Calculated properties

| crystal | symmetry | system | theory | remark | atomic volume [A^3/atom] | measured |
|---|---|---|---|---|---|---|
| Mg2PbSiSb4 | I-4 | +1.6% (001) biaxial strain | HSE12 | - | 33.2 | - |
| WGe2 (tungsten digermanide) | I4/mmm | +2% (001) biaxial strain | DFT-LDA | - | 15.1 | - |
| Pt (platinum) | - | +2% [001] uniaxial strain | GFN1-xTB (tight binding) | - | 17.3 | unstrained Pt (Fm-3m): volume 15.08 Å³/atom (diffraction) |
| LaCoPoO6 | P312 | +3% (0001) biaxial strain | DFT (PBEsol) | - | 13.8 | - |
| Zn3GeN | Pm-3m | - | hybrid DFT (HSE06) | - | 14.4 | - |
| SnPb3F4Br4 | Cm | +1.6% [010] uniaxial strain | r2SCAN+rVV10 | doubtful: the cells may differ in a second way, such as a distortion that only some of them made, so their differences needn't come from the stated change | 26.5 | - |
| Ta3Mo | P4/nmm | - | hybrid DFT (HSE06) | - | 17.3 | - |
| BaCa2LaCu | P4/mmm | - | DFT (PBEsol) | - | 37.4 | - |
| AlB2 (aluminium diboride) | P6/mmm | -1% [0001] uniaxial strain | DFT-LDA | - | 8.2 | - |
| In2CdF4 | I4/mmm | - | vdW-DF2 | - | 19.9 | - |
| Ga3VO7 | R3m | - | GFN1-xTB (tight binding) | - | 11.9 | - |
| ZrTiIr | Imma | - | PET-OMAD-S (machine-learned potential) | - | 17.1 | - |
| Mn2Co3Al | Cmmm | +2.25% biaxial strain in the (100) plane | hybrid DFT (HSE06) | - | 13.8 | - |
| C2BrNO | P-1 | at 4.5 GPa | HSE06+D3 | - | 15.1 | - |
| ordered Cs1.5Rb0.5Te | P-4m2 | +0.75% (001) biaxial strain | PET-OMat-S (machine-learned potential) | - | 59.6 | - |
| Pb7CdTe8 | Pmmm | - | PET-OMAD-S (machine-learned potential) | - | 32.6 | - |
| Ag4Cu | I4/mmm | - | r2SCAN+SOC | - | 16.1 | - |
| La4Au2O | I4/mmm | - | DFT (r2SCAN) | - | 27.1 | - |
| NaInTe2 | R-3m | - | vdW-DF2 | - | 34.2 | NaInTe2 (I4/mcm): volume 31.53 Å³/atom (diffraction) |
| LaAlSn2 | P-3m1 | - | DFT-LDA | - | 26.5 | - |
| GaAlP2 | P-4m2 | - | GFN1-xTB (tight binding) | - | 22.0 | - |
| CuBS2 | I-42d | +0.75% (100) biaxial strain | r2SCAN-L | - | 14.3 | - |
| Rb2HgBr3Cl | Cm | - | r2SCAN+SOC | - | 35.5 | - |
| PdPtF6 | R-3 | - | DFT (PBEsol) | - | 13.4 | volume 13.11 Å³/atom (diffraction) |
| Fe2InB2 | Cmmm | - | DFT (r2SCAN) | not the ground state | 10.4 | - |
| PdPtTe2 | Pmmm | - | PET-OMat-S (machine-learned potential) | - | 27.4 | - |
| Cd2SnSiBi4 | I-4 | - | DFT (PBEsol) | - | 35.2 | - |
| TeSe2 | R-3m | +0.5% uniaxial strain along [1-100] | optPBE-vdW | - | 29.6 | - |
| Tl2LiAgThO4 | Cm | - | DFT (PBEsol) | - | 18.9 | - |
| La2AuAg3 | Pmm2 | under an applied pressure of 3 GPa | hybrid DFT (HSE06) | - | 23.9 | - |
| ZrMo3S4Se2Te2 | P1 | - | rVV10 | doubtful: it relaxed to a cell whose proportions differ from the given one's by over 8% | 21.9 | - |
| Zr3Sc3Ru2Pd4 | I4/mmm | -0.8% biaxial strain in the (110) plane | r2SCAN+SOC | - | 17.6 | - |